La₂Cu₂GeGa in P-6m2
functional: GGA-PBEsol
room-temperature resistivity: 101.4 micro-ohm cm

GaIn₂N₃ in P-3m1, uniaxial [0001] strain of +0.75%
functional: LDA
strain energy per atom: 0.602 meV/atom
stress along the uniaxial loading direction (positive for tension): 2.768 GPa

AgTi₂ in I4/mmm
functional: r²SCAN
300 K lattice-scattering resistivity in the basal plane: 24.84 micro-ohm cm
ρ_c (phonon-limited, 300 K): 17.22 micro-ohm cm
EPC constant λ: 0.289
electronic MFP λ_e (T = 300 K): 7.767 nm

Al₂Cu₂STe₃ in C2
functional: r2SCAN+D3(BJ)-ATM
average ε_∞: 8.070
long-wavelength index of refraction (isotropic average): 2.841

In₂Tl₃I₅ in C2/m
functional: GGA-PBEsol
remark: without LO-TO splitting
maximum zone-center phonon frequency (no LO-TO splitting): 77 cm⁻¹

InPSTe₃ in P1
functional: r²SCAN
unit cell dimension a: 6.210 Å
cell length b: 6.334 Å
lattice parameter c: 6.688 Å
volumetric mass density: 4.638 g/cc
mean nearest-neighbour distance: 2.355 Å
mean nearest-neighbour distance of Te: 2.495 Å

WCr2 in Fmmm
functional: r²SCAN
mean atomic volume: 13.0 Å3/atom

Sn₂SiS₂Se₄ in P3m1, at p = 3 GPa
functional: HSE06+D3
theoretical band gap: 0.87 eV

ZnHg₃SeTe₃ in Pmm2
functional: HSE
ΔE_f: -0.36 eV per atom

Mo₂S₃Se in Pm
functional: r2SCAN+rVV10
volumetric mass density: 5.316 g/cc
mean nearest-neighbour distance: 2.427 Å
unit cell dimension a: 5.807 Å
cell length b: 3.210 Å
lattice parameter c: 6.150 Å
β angle of the conventional unit cell: 90.53 degrees

Lu2Mn3NiSn4 in C222, on the lattice of Lu2Mn3NiGe4
functional: GGA-PBEsol
density of electronic states g(E) within roughly 0.2 eV on either side of the Fermi level: 0.506 states/eV per atom
spin polarisation of the electronic states near the Fermi level: 9.14 %
highest spin moment of any atom: 1.984 μ_B

HfFeIrTl in F-43m
functional: r²SCAN
ΔE_f: -0.01 eV per atom

Ag2SnCdCl6 in R3
functional: LDA
ΔE_f: -1.10 eV per atom

Ga2In2AsSb3 in R3m
functional: r²SCAN
mean atomic volume: 30.5 Å3/atom

SnWMoS6 in Cm
functional: r²SCAN
remark: doubtful: it includes the strain energy of another functional's geometry
ΔE_f: -0.57 eV per atom

NaO₂Cl in C2/c
functional: PBEsol+D3
ΔE_f: -1.00 eV per atom
experimental value: formation enthalpy -72.65 kcal/mol (298 K)

Zr₃Se₄Te₂ in P3m1
functional: rVV10
ΔE_f: -1.15 eV per atom

NbCsCl₆ in R-3m
functional: WC
theoretical E_g (direct): 2.209 eV

AgBaO₄ in P-1
functional: DD-r2SCANH
theoretical E_g (direct): 2.652 eV

Ni₂YbSi₂ in I4/mmm, +0.75% biaxial strain parallel to (100)
functional: MACE-MPA-0 (machine-learned potential)
softest optical mode frequency at q = 0 (negative if unstable): 125.5 cm⁻¹

RuMn₂C₆As₆ in P-31m
functional: mBEEF
remark: doubtful: it includes the strain energy of another functional's geometry
ΔE_f: 1.16 eV per atom

cubic CaSiO₃ perovskite in Pm-3m
functional: r2SCAN+D3(BJ)
theoretical band gap: 5.05 eV

Al₃Sc₂N₅ in Imm2
functional: r²SCAN
mean atomic volume: 11.9 Å3/atom

Rb2H2S in C2/c
functional: GGA-PBEsol
ΔE_f: -0.64 eV per atom

MgBaSe₂O₆ in R-3
functional: GGA-PBEsol
theoretical E_g (direct): 4.326 eV

WScMg₂O₆ in R3
functional: WC
density of electronic states g(E) within roughly 0.4 eV on either side of the Fermi level: 0.541 states/eV per atom

RuP₄ in C222₁
functional: HSE
mean atomic volume: 15.3 Å3/atom
experimental value: RuP4 (P-1): volume 15.44 Å³/atom (diffraction)

ZrLiRbF₆ in P312
functional: r²SCAN
remark: doubtful
m_h* (harmonic average over directions): 6.166 m_e

VWCu2 in Cmmm
functional: optB86b-vdW
mean atomic volume: 13.1 Å3/atom

BaSr2ZrAl2O9 in P-3m1
functional: r²SCAN
density of electronic states g(E) within roughly 0.4 eV on either side of the Fermi level: 0.619 states/eV per atom

Mg₃BN₃ in P6₃/m, at p = 9 GPa
functional: r2SCAN+D3(BJ)
mean atomic volume: 9.4 Å3/atom
experimental value: Mg3BN3 (P63/mmc) at ambient pressure: volume 12.46 Å³/atom (diffraction)

CaSr₂GeO in P4/mmm
functional: HSE
remark: doubtful: the cell and its end members may not have kept one structure
excess enthalpy over a mechanical mixture of Pm-3m Ca₃GeO and Pm-3m Sr₃GeO: 22.10 meV/atom